Simulation summary

[SevenNet-0 (machine-learned potential)] W4MoN5 (P-6m2), +1% biaxial strain in the (0001) plane: cell volume per atom = 10.5 Å³ per atom
[r2SCAN] CuInRbKCl6 (F-43m, No. 216): cell length a = 10.06 Å, density ρ = 3.361 g/cm³, mean nearest-neighbour (NN) spacing = 2.709 Å
[PBE] AgMo (Cmmm, No. 65) (remark: doubtful): lowest optical-branch frequency at the BZ center (negative for an imaginary mode) = 81.90 1/cm
[PET-OMat-S (machine-learned potential)] AlCuTi (I4mm, No. 107): cell volume per atom = 14.6 Å³ per atom
[MS2] HfOHCl (Pmm2, No. 25): cell volume per atom = 13.6 Å³ per atom
[PBE] MgO (P6_3mc, No. 186): E_form = -2.64 eV atom⁻¹ [measured: MgO (Fm-3m): formation enthalpy = -601.7 kJ/mol (298 K, Kubaschewski thermochemical tables)]
[HSE06@PBE] Hf3N4 (I-43d, No. 220): calculated electronic band gap = 2.99 eV [measured: Hf3N4 (cubic (c-Hf3N4), I-43d): band gap = 1.8 eV]
[PBEsol] In5AuNi2Pd2 (Pm, No. 6) (remark: doubtful): density of states within about 0.2 eV of the Fermi energy = 0.406 states/eV per atom
[PBEsol] V3Al2N (P4132): cell volume per atom = 11.8 Å³ per atom
[r2SCAN] inverse perovskite InTi3N, +2.25% uniaxial strain along [110]: calculated electronic band gap = 0.00 eV
[AM05] Pb3Sn2TiO9 (Pm), +1.6% biaxial strain in the (001) plane: me* = 0.46 m₀
[PET-OMAD-S (machine-learned potential)] ordered As2Se0.5S0.5 (P3m1, No. 156) (remark: doubtful: it includes the strain energy of another functional's geometry): E_form = -0.04 eV atom⁻¹
[r2SCAN] beta-Li2SO4, -2.25% uniaxial strain along [010]: cell length a = 8.516 Å, cell parameter along the b axis = 4.834 Å, density ρ = 2.252 g/cm³, mean nearest-neighbour (NN) spacing = 1.604 Å, shortest S–neighbor distance in the first coordination shell = 1.477 Å, longest S bond length in the first coordination shell = 1.483 Å [measured: Li2SO4 (P21/c): a = 8.474 Å (diffraction, on the paper's own axes); unstrained Li2SO4 (P21/c): density = 2.22 g/cm³ (given as specific gravity)]
[r2SCAN] Ti2Sc2O7 (C2/m, No. 12), +1.5% biaxial strain in the (010) plane, other dimensions held (remark: doubtful): me* = 3.26 m₀
[PBE+D3] ordered InSe0.5S0.5 (P-6m2, No. 187), -1.6% biaxial strain in the (0001) plane: me* = 0.12 m₀
[PBEsol] ordered BaTi0.5Zr0.5O3 (P4/mmm, No. 123): bulk modulus K = 169 GPa
[LDA] skutterudite RhSb3, -1.2% biaxial strain in the (001) plane: strain energy = 5.228 meV/atom, mean in-plane normal stress in the tension-positive convention = -2.877 GPa
[PBEsol] TaVO5 (P2/m), +3% biaxial strain in the (001) plane, other dimensions held: calculated smallest valence-to-conduction band gap at the same k-point = 1.321 eV
[MACE-MPA-0 (machine-learned potential)] CV2 (P-3m1, No. 164), +0.75% biaxial strain in the (0001) plane: cell volume per atom = 11.0 Å³ per atom [measured: unstrained CV2 (Pbcn): volume = 10.99 Å³/atom (diffraction)]
[PET-OMat-S (machine-learned potential)] NiCo2FeB2 (Cm, No. 8) (remark: without LO-TO splitting): top zone-centre optical mode = 518 1/cm
[PBEsol] Fe2Si3 (P-4c2) (remark: doubtful: the gap is so narrow that the bands may be inverted): hole effective mass (harmonic mean over directions) = 0.550 m₀
[PBE] InGaB2N4 (R3m): cell volume per atom = 9.7 Å³ per atom
[GW (G0W0 from PBE)] hexagonal La2O3 (P-3m1): calculated electronic band gap = 5.39 eV [measured: band gap = 6.0 eV]
[PET-OMat-S (machine-learned potential)] Cr2ZnO4 (I4_1/amd, No. 141) (remark: doubtful; without LO-TO splitting): top zone-centre optical mode = 646 1/cm [measured: Cr2ZnO4 (cubic spinel, Fd-3m): highest zone-centre phonon = 692 cm⁻¹ (single crystal, Raman scattering)]